Ba2TaN3 in C2/c
functional: an optimally tuned hybrid with spin-orbit coupling
computed band gap: 3.14 eV

NaMnAs in P4/nmm
functional: HSE06 hybrid DFT
computed band gap: 1.64 eV

CsAgPdBr6 in F-43m
functional: HSE06 hybrid DFT
computed band gap: 0.00 eV

YPO4 in Cmcm
functional: r2SCAN meta-GGA
computed band gap: 6.44 eV
observed: YPO4 (I41/amd): optical gap 8.55 eV (powder, 7 K, exciton peak in VUV luminescence excitation spectrum)